Calculated properties

With r2SCAN, we obtain for a (110) film of Sc3BC3 (about 12 Å thick (on the ordered crystal's own axes), with Zr for the outermost Sc) an electronic density of states near the Fermi level (within about 0.2 eV) of 0.263 states/eV per atom.
With HSE06, we obtain for ordered CaRhSi$_{0.5}$Ge$_{0.5}$N [P2$_1$/m] a calculated E$_{gap}$ of 0.0 eV.
Calculations on Re substituting for Sn in Cu2ZnSnSe4 [I-42m] (1 in 5) with MACE-MPA-0 (machine-learned potential) yield a substitutional energy of 2.6 eV.
With WC, we obtain for the N$_{O}$ defect (next to 3 Hf) in PbHfO$_3$ [P$\bar{1}$] (1/18 substitution) a calculated width of the largest electronic gap close to E$_F$ of 2.121 eV and a calculated energy separation between the highest filled and lowest empty states of 0.000 eV. Experiment gives undoped PbHfO3 (perovskite, Pbam) a band gap of 3.4 eV (optical measurement).